Calculated properties

Q: What does SCAN give for BaMoPO6 in P312?
A: The net magnetic moment μ is 0.1 Bohr magnetons per atom.

Q: What does r2SCAN meta-GGA give for V3Ni in Pm-3n (on the lattice of V3Ir) (remark: doubtful: the run may have ended in a false, metastable or unconverged electronic or spin state)?
A: The net magnetic moment μ is 0.0 Bohr magnetons per atom.

Task: estimate the AM05 result for trigonal Mn<sub>2</sub>Rh<sub>3</sub>Sb in P-3m1 (+3% biaxial strain parallel to (0001), zero out-of-plane strain).
Answer: net magnetic moment μ 1.6 Bohr magnetons per atom

Task: estimate the GGA-PBEsol result for tetragonal FeTi<sub>2</sub>Ga<sub>2</sub> in P4/mbm (+3% biaxial strain parallel to (001)).
Answer: net magnetic moment μ 0.2 Bohr magnetons per atom

Task: estimate the GGA-PBEsol result for Mn3P in P6322 (remark: not the ground state).
Answer: net magnetic moment μ 1.3 Bohr magnetons per atom

Q: What does GGA-PBEsol give for monoclinic Co<sub>4</sub>Ge in C2/c (FM spin arrangement)?
A: The net magnetic moment μ is 1.0 Bohr magnetons per atom.

Task: estimate the r2SCAN meta-GGA result for TaNbCo4 in P-3m1 (P-3m1 order with 62% unlike pairs).
Answer: net magnetic moment μ 1.2 Bohr magnetons per atom

Q: What does GGA-PBEsol give for SnB2VO6 in R-3 (-2.4% uniaxial strain along [0001], other dimensions held)?
A: The net magnetic moment μ is 0.1 Bohr magnetons per atom.

Q: What does GGA-PBEsol give for rhombohedral ScHf<sub>2</sub>Fe<sub>9</sub> in R-3m (+3% biaxial strain parallel to (0001))?
A: The net magnetic moment μ is 1.2 Bohr magnetons per atom.

Task: estimate the GGA-PBEsol result for trigonal SrFe<sub>2</sub>Se<sub>6</sub> in P-31m (under 1.5 GPa) (remark: doubtful: the cells may differ in a second way, such as a distortion that only some of them made, so their differences needn't come from the stated change).
Answer: net magnetic moment μ 0.2 Bohr magnetons per atom

Q: What does SOGGA give for double perovskite Ba2FeMoO6 in Fm-3m (-0.8% biaxial strain in the (110) plane)?
A: The net magnetic moment μ is 0.4 Bohr magnetons per atom.
In the lab, unstrained Ba2FeMoO6 (Fm-3m) shows a saturation moment per atom of 0.36 μB (powder, SQUID magnetometry).

Task: estimate the HSE06 hybrid DFT result for triclinic Cr<sub>3</sub>Se<sub>4</sub> in P-1.
Answer: net magnetic moment μ 0.0 Bohr magnetons per atom

Task: estimate the WC result for Co3Pt2Pd5 in P4/mmm.
Answer: net magnetic moment μ 0.8 Bohr magnetons per atom

Task: estimate the MS0 result for monoclinic TiTaO<sub>4</sub> in P2<sub>1</sub>/c.
Answer: net magnetic moment μ 0.2 Bohr magnetons per atom

Task: estimate the r2SCAN meta-GGA result for ZnV2O4 in R3m (spins alternating (11-20) planes) (remark: doubtful: the cells may be in different spin or electronic states, so their differences needn't come from the stated change).
Answer: net magnetic moment μ 0.1 Bohr magnetons per atom

Q: What does GGA-PBEsol give for rhombohedral Cr<sub>2</sub>TiZr<sub>2</sub>N<sub>5</sub> in R3m?
A: The net magnetic moment μ is 0.4 Bohr magnetons per atom.

Task: estimate the EV93 result for K2BaMnV2O8 in P-3m1 (-2% biaxial strain in the (11-20) plane).
Answer: net magnetic moment μ 0.4 Bohr magnetons per atom

Task: estimate the AM05+U result for CuFeO2 in P63/mmc (spins up-down-up-down) (remark: doubtful: it relaxed to a cell whose proportions differ from the given one's by over 8%).
Answer: net magnetic moment μ 0.0 Bohr magnetons per atom
In experiments on CuFeO2 (delafossite, rhombohedral, R-3m), the saturation moment per atom is 1.25 μB (powder, in a saturating field, 8 K, pulsed-field magnetization).

Q: What does Hartree-Fock give for rhombohedral Sr<sub>2</sub>MnBr<sub>6</sub> in R-3?
A: The net magnetic moment μ is 0.6 Bohr magnetons per atom.

Task: estimate the HSE06 hybrid DFT result for tetragonal Sr<sub>3</sub>NiN<sub>2</sub>O in P4/mmm (+0.75% biaxial strain parallel to (001)).
Answer: net magnetic moment μ 0.0 Bohr magnetons per atom

Task: estimate the DFT-LDA result for FePd6Co in P4/mmm.
Answer: net magnetic moment μ 0.9 Bohr magnetons per atom

Q: What does AM05 give for tetragonal WCr<sub>2</sub>PtC in P4/mmm (+0.5% biaxial strain parallel to (001))?
A: The net magnetic moment μ is 0.0 Bohr magnetons per atom.

Task: estimate the MS-PBEl result for rutile VO2 in P42/mnm (spins up-up-down-down).
Answer: net magnetic moment μ 0.0 Bohr magnetons per atom

Q: What does DFT-LDA give for ludlockite PbFe<sub>4</sub>As<sub>10</sub>O<sub>22</sub> (-0.5% biaxial strain parallel to (001)) (remark: not the ground state)?
A: The net magnetic moment μ is 0.5 Bohr magnetons per atom.

Q: What does PBEsol+SOC give for hexagonal PuH<sub>3</sub> in P6<sub>3</sub>/mmc?
A: The net magnetic moment μ is 1.1 Bohr magnetons per atom.

Task: estimate the PBEsol+SOC result for rhombohedral Fe<sub>2</sub>Co<sub>2</sub>In in R-3m.
Answer: net magnetic moment μ 1.6 Bohr magnetons per atom

Q: What does GGA-PBEsol give for tetragonal VCo<sub>2</sub>Pb in I4/mmm (using the VCo<sub>2</sub>Ge cell parameters)?
A: The net magnetic moment μ is 0.6 Bohr magnetons per atom.

Q: What does HSE06 hybrid DFT give for monoclinic MoPtCo in P2<sub>1</sub>/m?
A: The net magnetic moment μ is 0.5 Bohr magnetons per atom.

Q: What does GGA-PBEsol give for monoclinic ZrMnO<sub>4</sub> in P2<sub>1</sub>/c (under 3 GPa)?
A: The net magnetic moment μ is 0.0 Bohr magnetons per atom.

Task: estimate the v2-sregTM result for orthorhombic Sc<sub>2</sub>Mn<sub>4</sub>SiGeC<sub>2</sub> in Amm2 (sheared by +6.75% between the [100] and [001] axes).
Answer: net magnetic moment μ 0.6 Bohr magnetons per atom

Q: What does r2SCAN meta-GGA give for tetragonal Am<sub>2</sub>O<sub>2</sub>BrCl in P4mm (+2% biaxial strain parallel to (100))?
A: The net magnetic moment μ is 2.0 Bohr magnetons per atom.

Task: estimate the GGA-PBEsol result for orthorhombic CdCoF<sub>5</sub> in Immm (sheared by +2.4% between the [010] and [001] axes) (remark: doubtful: two programs disagree under PBEsol).
Answer: net magnetic moment μ 0.6 Bohr magnetons per atom